compound; space group; system; theory; remark; result; experiment
GdLaO₃; P3m1, No. 156; -; PBEsol ΔSCF, scaled to measurement; -; predicted lowest Ce³⁺ 4f → 5d excitation energy 3.04 eV; -
Ba₂P₂S₆; P1̄, No. 2; -; HSE06; -; computed band gap 3.8 eV; Ba2P2S6 (P21/c): band gap 4.3 eV (powder, 295 K, UV-vis diffuse reflectance)
Bi₂MgO₆; P4₂/mnm, No. 136; -; r²SCAN+rVV10; -; computed band gap 0.1 eV; band gap 1.66 eV (trirutile, powder, UV-Vis diffuse reflectance)
ordered ZrSe₀.₅S₀.₅; P4₂/mmc, No. 131; no spin; r2SCAN; -; "mass density 6.31 g cm⁻³; E_coh per atom 5.69 eV per atom; density of states at the Fermi energy 0.566 per eV per atom"; -
GaK₂N₄Na₂V; P2/c, No. 13; -; r2SCAN; -; net magnetic moment μ 0.0 Bohr magnetons per atom; -
Pt₂Sb₃Te; Pc, No. 7; -; r²SCAN+rVV10; -; "modulus of rigidity 56 GPa; Young's modulus (Y) 145 GPa"; -
O₁₂Pb₂PtSn₃; Cmmm, No. 65; (010) surface plane; r²SCAN+rVV10; -; ionization potential (IP) 7.0 eV; -
Co₄Ga₃Sn; Im3̄m, No. 229; -; r²SCAN+rVV10; -; computed band gap 0.0 eV; -
CdClHO; P3̄m1, No. 164; -; r2SCAN; -; formation energy per atom -1.2 eV per atom; CdClHO (P63mc): formation enthalpy -119 kcal/mol, or -1.29 eV/atom (298 K)
Ga₂GePt₃Si₃; Imm2, No. 44; -; r2SCAN; -; "modulus of rigidity 30 GPa; Young's modulus (Y) 85 GPa"; -
In₈MoP₁₆Sn₃Zn₄; P4̄m2, No. 115; (101) surface plane; r2SCAN; may be polar; specific surface energy 0.8 J/m^2; -
Li5Hf13N16; P2/m; -; r2SCAN; -; formation energy per atom -1.7 eV per atom; -
As₆Na₂Si₇; C2/m, No. 12; -; r²SCAN+rVV10; -; "mass density 3.31 g cm⁻³; E_hull (compound itself excluded from the hull) 18 meV/atom; E_coh per atom 3.85 eV per atom"; -
Ca10As2S7; Cmc21; -; r2SCAN; -; "mass density 2.76 g cm⁻³; E_hull (compound itself excluded from the hull) 29 meV/atom; E_coh per atom 4.63 eV per atom"; -
BeCMg; P4/nmm, No. 129; -; r²SCAN+rVV10; -; "mass density 2.78 g cm⁻³; E_hull (compound itself excluded from the hull) 169 meV/atom; E_coh per atom 4.45 eV per atom"; -
Fe3Al; P4/mmm; (110) surface; r2SCAN; -; specific surface energy 2.1 J/m^2; -
CuO₄ScZn₂; P3̄m1, No. 164; -; r²SCAN+rVV10; -; bulk elastic modulus 154 GPa; -
FO₃₅Pb₁₂TcTi₁₁; Fmm2, No. 42; -; HSEsol; -; formation energy per atom -2.4 eV per atom; -
Ag₄Be₃Ge₃Li₂S₁₂; Pc, No. 7; -; HSE06; -; mean atomic volume 20 Å³/atom; -
K₂PtSb₂; Cmcm, No. 63; -; r²SCAN+rVV10; -; mean atomic volume 32 Å³/atom; -
ordered Cs₂NiTe₂.₅S₀.₅; C2, No. 5; (311̄) surface plane; HSE06, as a correction to r²SCAN+rVV10; about 0.5 eV more on a face of like energy; "ionization potential from the HSE06 hybrid functional 3.93 eV; depth of the HSE06 conduction band edge below the vacuum level at the most stable surface 2.71 eV"; -
BaPd₂Si₂; I4/mmm, No. 139; (001) surface plane, another cut; r2SCAN; -; specific surface energy 0.9 J/m^2; -
YCI; C2/m; -; rev-vdW-DF2; -; "mass density 5.18 g cm⁻³; E_hull (compound itself excluded from the hull) -34 meV/atom; density of states at the Fermi energy 0.30 per eV per atom"; -
F₅Mo₂NaO₄; C2, No. 5; -; HSE06+D3; -; computed band gap 5.4 eV; -